With PET-OMat-S (machine-learned potential), we obtain for MnS [R-3m] (+2.4% isotropic strain within the (0001) plane) an energy relative to the unstrained structure of 5.974 meV per atom and an average in-plane stress (tensile positive) of 2.112 GPa.

With PBE+D4, we obtain for AgAsO3 [C2/c] (+3.6% shear strain between [100] and [010]) (remark: doubtful: it includes the strain energy of another functional's geometry) an energy relative to the unstrained structure of 0.298 meV per atom.

Calculations on YIn2N3 [P-3m1] with r²SCAN+rVV10 yield a lowest optical phonon frequency at Γ (imaginary shown as negative) of 103.9 cm⁻¹.

Calculations on InGaSeTe [P-3m1] with MACE-MPA-0+D3(BJ) (machine-learned potential) yield a G$_{VRH}$ of 12.17 GPa, a Young's modulus (Voigt–Reuss–Hill average) of 30.92 GPa, a C$_{11}$ of 52.53 GPa, a C$_{12}$ of 16.91 GPa, a C$_{13}$ of 10.44 GPa and a C$_{33}$ of 30.29 GPa.

Calculations on In$_2$GaAlSe$_6$ [P-6m2] with PBEsol+D3(BJ)-ATM (remark: without LO-TO splitting) yield a highest optical phonon frequency at Γ of 368 cm⁻¹.

With DFT (LDA), we obtain for BaPt$_2$Se$_3$ [P4$_1$2$_1$2] (at the lattice parameters of BaPt$_2$S$_3$) (remark: doubtful) a m$_h$* (harmonic average over directions) of 1.943 m₀.

With rigid-ion Morse (force field), we obtain for cubic SrTiO$_3$ [Pm-3m] (+2% axial strain in the [110] direction) a volume of 12.2 Å^3/atom. Measurements on unstrained SrTiO3 (Pm-3m) find a volume of 11.91 Å³/atom (diffraction).

Calculations on 1T-HfSe$_2$ (+3% isotropic strain within the (0001) plane) with DFT (LDA) yield an energy relative to the unstrained structure of 16.97 meV per atom and an average in-plane stress (tensile positive) of 4.004 GPa.

With WC, we obtain for MgZnO$_2$ [Cm] a total energy with respect to the Cm configuration with 56% unlike-atom pairs of 0.011 meV per atom.

With DFT-PBEsol, we obtain for Al$_4$PAs$_2$Sb [Pm] (-2.25% isotropic strain within the (010) plane) a lowest optical phonon frequency at Γ (imaginary shown as negative) of 44.31 cm⁻¹.

Calculations on MoSSe [P-6m2] with DFT (LDA) (remark: doubtful: it includes the strain energy of another functional's geometry) yield a formation enthalpy of -0.90 eV/atom.

With DFT-PBE, we obtain for BeCd$_2$HgTe$_4$ [Pm] (+1.5% equibiaxial strain in (010), other strain components zero) a computed E$_g$^dir of 0.427 eV.

Calculations on GeSiO4 [C2] (+3% biaxial strain in the (010) plane) with GLLB-SC yield a computed E$_g$^dir of 6.332 eV.

Calculations on ThNiSn [F-43m] with DFT (r2SCAN) yield a lowest optical phonon frequency at Γ (imaginary shown as negative) of 141.5 cm⁻¹.

With GFN1-xTB (tight binding), we obtain for Ga3PAs2 [Cc] a volume of 23.5 Å^3/atom.

With DFT-PBEsol, we obtain for RePtNiGa [F-43m] (at the lattice parameters of MnPtNiGa) a DOS within ~0.2 eV of E$_F$ of 1.138 states/eV per atom, a Fermi velocity averaged over the Fermi surface of 2.593 10⁵ m/s and a largest local spin magnetic moment μ$_{spin}$ of 0.000 μB.